DFT results

SbB₅N₆ (R32)
functional: DFT (LDA)
remark: doubtful: it includes the strain energy of another functional's geometry
formation energy from the elements: -0.68 eV atom⁻¹

Tl₂CdTiTe₄ (I4̄2m)
functional: DFT-PBE
calculated bandgap: 1.01 eV

ordered MoSe₀.₅Te₁.₅ (P3m1)
functional: DFT-HSE06
calculated bandgap: 1.06 eV

InAl₂N₃ (Cmc2₁), -0.75% uniaxial strain along [001]
functional: PET-OMat-S (machine-learned potential)
V/N: 12.1 Å^3/atom

MnFe₂ (P3̄m1), -1.5% biaxial strain in the (10-10) plane
functional: DFT-PBEsol
magnetization M: 1.70 Bohr magnetons per atom

AlBN₂ (R3m), +1% biaxial strain in the (0001) plane
functional: DFT-PBEsol
electron effective mass: 0.42 m_0

TiWS₂Se₂, freestanding sheet
functional: DFT-PBE
formation energy from the elements: -0.84 eV atom⁻¹

LuYO3 (P3m1)
functional: PW91
V/N: 13.3 Å^3/atom

MnMoGe₂ (P2₁), +1% biaxial strain in the (001) plane
functional: DFT-PBE
electronic density of states near the Fermi level (within about 0.2 eV): 0.575 states/eV per atom
spin polarization near the Fermi level: 1.38 %
maximum atom-resolved spin moment: 2.692 Bohr magnetons
strain energy per atom: 2.431 meV/atom
mean in-plane stress σ_∥ (positive = tensile): 2.740 GPa

zinc-blende cadmium telluride, -2.4% uniaxial strain along [110]
functional: GLLB-SC
electron effective mass: 0.08 m_0
expt.: unstrained CdTe (zincblende, F-43m): electron mass = 0.096 m_e (298 K)

Ni3Ag3GaBi (Pmm2), at 10 GPa
functional: TPSS
electronic density of states near the Fermi level (within about 0.2 eV): 0.558 states/eV per atom

Cu5NiO8 (R-3m)
functional: DFT-PBE
spin polarization near the Fermi level: 9.50 %
maximum atom-resolved spin moment: 0.523 Bohr magnetons

Ru₅NiGe₃Si₃ (Imm2)
functional: DFT-PBEsol
density: 9.358 g cm⁻³
nearest-neighbor distance averaged over all atoms: 2.530 angstrom
lattice parameter a: 4.178 angstrom
lattice parameter b: 12.53 angstrom
unit cell dimension c: 5.871 angstrom
mean first-shell distance ⟨R⟩ for the Ru site: 2.649 angstrom

Ge2SiC (P-4m2), -1% biaxial strain in the (001) plane
functional: GFN1-xTB (tight binding)
V/N: 17.8 Å^3/atom

CdHgSSe (R3m), -4.5% biaxial strain in the (0001) plane
functional: DFT-HSE06
calculated minimum vertical band gap: 0.716 eV

TaSiC₂ (P3m1), +1.5% uniaxial strain along [0001]
functional: DFT-PBE
lattice parameter a: 3.207 angstrom
unit cell dimension c: 16.91 angstrom
density: 7.710 g cm⁻³
nearest-neighbor distance averaged over all atoms: 1.976 angstrom
smallest first-neighbour distance of silicon: 1.925 angstrom
longest center-to-vertex distance in the Si coordination polyhedron: 1.995 angstrom

Sn₂BiTaO₆ (R3̄)
functional: SevenNet-0 (machine-learned potential)
bulk modulus B: 74 GPa

HfGeO4 (I41md)
functional: MACE-MPA-0 (machine-learned potential)
bulk modulus B: 185 GPa
expt.: HfGeO4 (I41/a): bulk modulus = 242 GPa (high-pressure angle-dispersive powder X-ray diffraction)

Ca₂RuSnO₆ (P4/mmm)
functional: SevenNet-l3i5 (machine-learned potential)
remark: without LO-TO splitting
highest optical phonon frequency at Γ: 783 cm-1

Na2Zn2CSe (P4mm), +2.4% uniaxial strain along [001]
functional: HSE06@PBE
calculated minimum vertical band gap: 1.266 eV

CdPbSeTe (P3m1)
functional: DFT-PBEsol
remark: doubtful
electron effective mass: 0.35 m_0

ZrSSe (P2/m)
functional: GLLB-SC
calculated minimum vertical band gap: 1.196 eV

ordered GaP₀.₃₇₅As₀.₆₂₅ (P2)
functional: MACE-MPA-0+D3(BJ) (machine-learned potential)
V/N: 21.8 Å^3/atom

ordered TiS₁.₅Te₀.₅ (P3m1), +2% biaxial strain in the (0001) plane
functional: LDA+SOC
electronic density of states near the Fermi level (within about 0.2 eV): 0.667 states/eV per atom